At the DFT (PBE) level, SrNb3S6 (No. 160) shows a ρ of 4.714 g/cm³, an average nearest-neighbor distance of 2.512 Å, a unit-cell parameter a of 14.35 Å, a unit cell dimension c of 3.310 Å and a mean bond length between the S site and its 3 nearest neighbours of 2.505 Å. At the DFT (PBEsol) level, Al2Re (P-3m1) shows a ρ of 9.307 g/cm³, an average nearest-neighbor distance of 2.632 Å, a unit-cell parameter a of 4.306 Å, a unit cell dimension c of 2.669 Å and a mean bond length between the Re site and its 14 nearest neighbours of 2.820 Å. At the DFT (PBE) level, sodium peroxide (No. 131) shows a ρ of 1.953 g/cm³, an average nearest-neighbor distance of 2.133 Å, a unit-cell parameter a of 4.074 Å, a unit cell dimension c of 3.995 Å and a mean bond length between the Na site and its 4 nearest neighbours of 2.269 Å. Measurements on NaO (hexagonal, P-62m) find a density of 2.6 g/cm³. According to DFT (PBE), spinel cadmium chromium sulfide (No. 227) (+2.25% biaxial strain in the (001) plane) has a ρ of 4.109 g/cm³, an average nearest-neighbor distance of 2.434 Å, a min. Cd–1NN distance of 2.540 Å, a maximum distance from Cd to its first-shell neighbors of 2.540 Å and a lattice strain Δd/d0 of the (001) planes of -2.768 %. As measured, unstrained CdCr2S4 (spinel, Fd-3m) has a density of 4.26 g/cm³ (X-ray). At the DFT (PBEsol) level, Al2GaN3 (No. 8) shows a ρ of 4.261 g/cm³, an average nearest-neighbor distance of 1.899 Å, a unit-cell parameter a of 11.48 Å, a unit cell dimension b of 3.136 Å, a unit cell dimension c of 7.419 Å and a lattice angle β of the conventional cell of 104.8 deg. At the DFT (PBEsol) level, B3AlIn2N6 (No. 157) shows a ρ of 5.367 g/cm³, an average nearest-neighbor distance of 1.682 Å, a unit-cell parameter a of 5.158 Å, a unit cell dimension c of 5.010 Å and a mean bond length between the B site and its 4 nearest neighbours of 1.722 Å. At the DFT (r2SCAN) level, Ga4AsSb3 (No. 42) shows a ρ of 5.483 g/cm³, an average nearest-neighbor distance of 2.546 Å, a unit-cell parameter a of 8.515 Å, a unit cell dimension b of 8.522 Å and a unit cell dimension c of 12.01 Å. At the DFT (PBEsol) level, Hg2SSe (No. 8) shows a ρ of 7.802 g/cm³ and an average nearest-neighbor distance of 2.578 Å. According to DFT (PBEsol), LaPt3 (Pm-3m) has a ρ of 16.63 g/cm³, an average nearest-neighbor distance of 2.946 Å, a unit-cell parameter a of 4.166 Å and a mean bond length between the La site and its 12 nearest neighbours of 2.946 Å. Experimentally, LaPt3 (Pm-3m) has a = 4.074 Å (diffraction). At the DFT (r2SCAN) level, NiSi2 (Fm-3m) (+3% uniaxial strain along [001]) shows a ρ of 4.867 g/cm³, an average nearest-neighbor distance of 2.336 Å, a min. Si–1NN distance of 2.336 Å, a maximum distance from Si to its first-shell neighbors of 2.336 Å and a mean transverse strain ε_trans of -1.155 %. As measured, unstrained NiSi2 (Fm-3m) has a density of 4.83 g/cm³. At the DFT (PBEsol) level, Ba2ZrPbO6 (P4/mmm) shows a ρ of 7.338 g/cm³, an average nearest-neighbor distance of 2.271 Å, a unit-cell parameter a of 4.238 Å, a unit cell dimension c of 8.431 Å and a mean bond length between the Zr site and its 6 nearest neighbours of 2.098 Å. At the DFT (r2SCAN) level, scrutinyite-type tin dioxide shows a ρ of 7.032 g/cm³, an average nearest-neighbor distance of 2.035 Å, a unit-cell parameter a of 4.732 Å, a unit cell dimension b of 5.743 Å, a unit cell dimension c of 5.238 Å and a mean bond length between the Sn site and its 6 nearest neighbours of 2.069 Å. In experiments on it, a = 4.714, b = 5.727, c = 5.214 Å (powder, X-ray diffraction, on the paper's own axes). In experiments on SnO2 (tetragonal, hexagonal or orthorhombic), the density is 6.95 g/cm³. At the rev-vdW-DF2 level, SnGeBi4Se8 (No. 12) shows a ρ of 7.062 g/cm³, an average nearest-neighbor distance of 2.875 Å, a unit-cell parameter a of 26.13 Å, a unit cell dimension b of 4.157 Å, a unit cell dimension c of 7.214 Å and a lattice angle β of the conventional cell of 95.36 deg. According to DFT (PBEsol), AlF3 (Pm-3m) has a ρ of 2.969 g/cm³, an average nearest-neighbor distance of 1.804 Å, a unit-cell parameter a of 3.608 Å and a mean bond length between the Al site and its 6 nearest neighbours of 1.804 Å. In the lab, AlF3 (trigonal, R-3c) shows a density of 3.1 g/cm³. According to DFT (r2SCAN), Mn3AlC (No. 221) has a ρ of 5.458 g/cm³, an average nearest-neighbor distance of 2.143 Å, a unit-cell parameter a of 3.958 Å and a mean bond length between the Mn site and its 2 nearest neighbours of 1.979 Å. Experiment gives it a = 3.869 Å (powder, X-ray diffraction). At the DFT (PBE) level, InGaPBi (No. 25) shows a ρ of 5.939 g/cm³, an average nearest-neighbor distance of 2.590 Å, a unit-cell parameter a of 4.275 Å, a unit cell dimension b of 4.397 Å, a unit cell dimension c of 6.314 Å and a mean bond length between the Ga site and its 4 nearest neighbours of 2.618 Å.